DFT results

We ran PET-OMAD-S (machine-learned potential) on tetragonal Cu6 Ta1 V1 Zn4 (I4/mmm) (+3.6% shear strain between [110] and [001]) (remark: without LO-TO splitting) and found that its highest Γ-point phonon frequency is 262 cm^-1.

We ran r2SCAN on rhombohedral Cr2 Mo6 Ti3 Zr1 (R3m) (remark: without LO-TO splitting) and found that its highest Γ-point phonon frequency is 359 cm^-1.

When trigonal Hf1 O6 Pb2 (P-31m) is calculated with r2SCAN (remark: without LO-TO splitting), the highest Γ-point phonon frequency is 670 cm^-1.

When rhombohedral Al1 Ge1 Te2 (R-3m) is calculated with vdW-DF (remark: without LO-TO splitting), the highest Γ-point phonon frequency is 217 cm^-1.

We ran rev-vdW-DF2 on 3R-WS2 (R3m) (+4.5% shear strain between [1-100] and [11-20]) (remark: without LO-TO splitting) and found that its highest Γ-point phonon frequency is 426 cm^-1. Measurements on unstrained WS2 (P63/mmc) find a highest zone-centre phonon of 438.3 cm⁻¹ (powder, 300 K, infrared reflectance).

When Cu2HgPbS4 (I-42m) (+2% biaxial strain in the (001) plane) is calculated with PBEsol (remark: without LO-TO splitting), the highest Γ-point phonon frequency is 291 cm^-1.

We ran GFN1-xTB (tight binding) on monoclinic Nb6 W1 (C2/m) (remark: without LO-TO splitting) and found that its highest Γ-point phonon frequency is 190 cm^-1.

We ran PBEsol on tetragonal Sr2 Zn1 (I4/mmm) (remark: without LO-TO splitting) and found that its highest Γ-point phonon frequency is 118 cm^-1.

We ran r2SCAN on rhombohedral La1 Lu1 O3 (R-3) (remark: without LO-TO splitting) and found that its highest Γ-point phonon frequency is 571 cm^-1.

We ran r2SCAN on BaSr3Ni4Si4 (I4mm) (+1.5% biaxial strain in the (100) plane) (remark: without LO-TO splitting) and found that its highest Γ-point phonon frequency is 355 cm^-1.

We ran r2SCAN on orthorhombic In3 Ni2 (Immm) (remark: without LO-TO splitting) and found that its highest Γ-point phonon frequency is 227 cm^-1.

We ran PBEsol on trigonal Mo2 N4 Nb1 Ru1 (P3m1) (remark: without LO-TO splitting) and found that its highest Γ-point phonon frequency is 617 cm^-1.

When In2S3 (R-3c) is calculated with PBEsol (remark: without LO-TO splitting), the highest Γ-point phonon frequency is 334 cm^-1. Measurements on In2S3 (tetragonal defect spinel, I41/amd) find a highest zone-centre phonon of 367 cm⁻¹ (Raman scattering).

We ran PET-OMAD-S (machine-learned potential) on tetragonal Ge1 In2 Mg1 N4 (I-42m) (-1% biaxial strain in the (100) plane) (remark: without LO-TO splitting) and found that its highest Γ-point phonon frequency is 674 cm^-1.

When TaNi6Cd (P4/mmm) is calculated with PBEsol (remark: without LO-TO splitting), the highest Γ-point phonon frequency is 261 cm^-1.

We ran HSE06 on cubic Fe1 Ru1 Sc1 Zr1 (F-43m) (-1.5% biaxial strain in the (001) plane) (remark: without LO-TO splitting) and found that its highest Γ-point phonon frequency is 289 cm^-1.